Computed values

r2SCAN+U+rVV10 run on triclinic CoTa2F12·2H2O [P-1, no. 2] finished: atomic volume = 12.2 Å³ per atom
r2SCAN run on Y2OsIr3 [R-3m] finished: atomic volume = 17.9 Å³ per atom
r2SCAN run on tetragonal Fe2Ga5NbNi8 [P4/mmm, no. 123] finished: atomic volume = 12.1 Å³ per atom
r2SCAN run on cubic Cu3LaNi4O12 [Im-3, no. 204] finished: atomic volume = 9.4 Å³ per atom
PBEsol run on InS [Cm] finished: atomic volume = 26.3 Å³ per atom [expt.: InS (Pnnm): volume 23.29 Å³/atom (diffraction)]
r2SCAN run on hexagonal FeGe [P6/mmm] finished: atomic volume = 14.7 Å³ per atom [expt.: FeGe (P213): volume 12.89 Å³/atom (diffraction)]
r2SCAN run on trigonal AlRu2Si2 [P-3m1, no. 164] finished: atomic volume = 14.3 Å³ per atom
r2SCAN run on hexagonal HgN2Zr3 [P-6m2, no. 187] finished: atomic volume = 15.5 Å³ per atom